crystal & symmetry & system & experimental value & method & result \\
\hline
B4N3As & P-6m2, No. 187 & lattice fixed to that of B4N3P & - & WC & hole mass (harmonic mean over directions) 0.423 m_e \\
CaYAl8 & Cmmm & +2.4% uniaxial strain along [010] & - & PBE & density of states within about 0.2 eV of the Fermi level 0.491 states/eV per atom; energy relative to the unstrained cell 2.022 meV/atom; uniaxial stress, positive in tension 1.560 GPa \\
alpha-tungstia & P4/nmm, No. 129 & - & - & PBEsol & energy relative to the P21/c structure 3.94 meV/atom \\
zinc-blende GaP & F-43m & - & volume 20.24 Å³/atom (diffraction) & PBEsol & volume 20 Å³/atom \\
Hg3STe2 & P3m1, No. 156 & - & - & PET-OMat-S (machine-learned potential) & volume 34 Å³/atom \\
cesium strontium chloride & Cm, No. 8 & - & - & PBEsol & volume 36 Å³/atom \\
SiGe & Imm2 & +1.6% uniaxial strain along [100] & - & HSE06 & calculated smallest direct gap 0.823 eV \\
AgCu3Ni2Sn2 & Pmm2 & -0.75% uniaxial strain along [100] & - & PBEsol & volume 14 Å³/atom \\
manganese titanium tin oxide MnTi2SnO6 & R3, No. 146 & +1% (0001) biaxial strain & - & PBEsol & strain normal to the (0001) plane -1.165 % \\
rubidium iron nickel oxide Rb5Fe2NiO6 & I-42d, No. 122 & - & - & PBE+U & volume 20 Å³/atom \\
magnesium tin zinc oxide MgSn3Zn2O6 & Pm, No. 6 & - & - & MACE-MPA-0+D3(BJ) (machine-learned potential) & lowest optical phonon at the zone centre (negative if imaginary) 54.17 cm⁻¹ \\
yttrium scandium indium nitride YSc2InN4 & P2/m, No. 10 & - & - & r2SCAN & bulk modulus 191 GPa \\